Compound & Symmetry & Functional & Result & lab value \\
\hline
AlAu₂Ca₂Mg₃ & #8 & r2SCAN & unscreened plasma energy of free electrons 4.37 eV; least unscreened plasma energy over polarisations 3.55 eV; lowest plasmon 10.74 eV; plasmonic quality −ε1/ε2 at 633 nm 0.60; sunlight absorbed by an opaque piece 31 %; daylight through a 10 nm film 30 % & - \\
Hf2ON2 & P21/m & r2SCAN & electrons per atom (filled shells, Hf 5d) 1.9; band centre from the valence band top (filled shells, Hf 5d) -3.53 eV; electrons per atom (filled shells, O 2p) 4.8; band centre from the valence band top (filled shells, O 2p) -3.78 eV; electrons per atom (filled shells, N 2p) 4.2; band centre from the valence band top (filled shells, N 2p) -2.50 eV & - \\
Au₅GaIn₂ & #1 & r2SCAN & colour CIELAB (L*) 89; colour CIELAB (a*) 1; colour CIELAB (b*) 1; colour CIELAB (C*) 1 & - \\
clinocervantite (antimony dioxide) & - & r2SCAN & shear modulus 74.7 GPa; Young's modulus 181 GPa; Poisson ratio 0.21; density 6.61 g/cm³; hydrostatic bulk modulus 95.2 GPa; universal anisotropy index 1.1 & bulk modulus = 105 GPa (powder, 296 K, synchrotron XRD in a diamond anvil cell); SbO2 (cervantite, Pna21): density = 6.641 g/cm³ (calculated from X-ray cell) \\
ordered SrZr₀.₇₅Ti₀.₂₅O₃ & #2 & HSE06 & computed band gap with spin-orbit coupling 4.24 eV & - \\
PRuTi & #189 & r2SCAN & states at the Fermi level 0.90 per eV per atom & - \\
Ag2SnTe3 & Fdd2 & r2SCAN+rVV10 & energy of formation -0.12 eV per atom & - \\
MgTiPd & P4/nmm & r2SCAN & interband ε2 (3 eV) 10; interband ε2 (5 eV) 6.2 & - \\
BiMgTi(PO4)3 & R3c & r2SCAN & electron density of states mass 31 m_e; effective density of conduction states at 300 K 4.4e+21 per cm³; distance to the next conduction band 0.00 eV; hole mass 4.0 m_e; hole density of states mass 4.6 m_e; effective density of valence states at 300 K 2.5e+20 per cm³ & - \\
Ag₅Mg & #12 & r2SCAN & mean interband ε2 from 800 to 2500 nm 12 & - \\
Cl₂F₄MoRb₂ & #12 & r2SCAN+U shifted to the HSE06 gap & computed onset above band gap 0.16 eV; onset of direct absorption at 10 per μm 5.71 eV; direct absorption at 589 nm 0.00 per μm; efficiency of an ideal solar cell 0.5 μm thick by direct absorption 1.0 % & - \\
BiNi₂Sr₅ & #140 & r2SCAN & field gradient Vzz (Ni) 1.95 ×10²¹ V/m²; field gradient's asymmetry (Ni) 0.62; quadrupole coupling size (Ni) 7.62 MHz; highest NQR line (Ni) 4.05 MHz; field gradient Vzz (Bi) 9.30 ×10²¹ V/m²; field gradient's asymmetry (Bi) 0.00 & - \\